Calculated properties

compound, symmetry, method, result, observed
1T-MnLi2O2, -, r2SCAN+rVV10, calculated density 3.72 g/cm³; signed distance to the hull of all other phases (positive above) 39 meV atom⁻¹; cohesion energy 4.44 eV atom⁻¹, -
AlTaO4, P2/c, PBE, calculated density 7.29 g/cm³; signed distance to the hull of all other phases (positive above) 28 meV atom⁻¹; cohesion energy 6.91 eV atom⁻¹, "AlTaO4 (alumotantite, Pbcn): density = 7.47 g/cm³"
InNi2Se3, R-3m, PBE, formation energy from the elements -0.31 eV atom⁻¹, -
FeMnBi2O6, P1, r2SCAN+U, maximum atomic magnetic moment μ_max 3.89 Bohr magnetons; magnetization 0.09 T; E(lowest non-FM order) − E(FM) -61 meV per magnetic atom, -
MnO2, Pmmn, r2SCAN+rVV10, maximum atomic magnetic moment μ_max 2.23 Bohr magnetons; magnetization 0.00 T; E(lowest non-FM order) − E(FM) -46 meV per magnetic atom, MnO2 (P42/mnm): ordered moment = 2.34 μB (for Mn)
GdMnSi, P4/nmm, r²SCAN, maximum atomic magnetic moment μ_max 7.28 Bohr magnetons; magnitude of the spin polarization at the Fermi level 0.0 %, -
cadmium hydroxide, Pmn21, r2SCAN+D3, calculated density 5.03 g/cm³; signed distance to the hull of all other phases (positive above) 22 meV atom⁻¹, "Cd(OH)2 (phase not stated): density = 4.79 g/cm³ (288 K, listed as trigonal or amorphous)"
TiTeSe, P21/m, r2SCAN+D4, mean atomic volume 25.6 Å³/atom, -
NiCu2O3, C2/m, r²SCAN, calculated density 6.70 g/cm³; signed distance to the hull of all other phases (positive above) 53 meV atom⁻¹; cohesion energy 4.34 eV atom⁻¹, -
Fe2Co3Cd3O12, Ia-3d, r2SCAN+U, formation energy from the elements -1.19 eV atom⁻¹, -
ZnRu3P2, P-4m2, r²SCAN, calculated density 8.41 g/cm³; cohesion energy 4.87 eV atom⁻¹; density of states at the Fermi level 0.50 per eV per atom, -
GdSb2O4Cl, P4/mmm, r2SCAN+rVV10, calculated density 6.64 g/cm³; signed distance to the hull of all other phases (positive above) 32 meV atom⁻¹; cohesion energy 5.05 eV atom⁻¹, -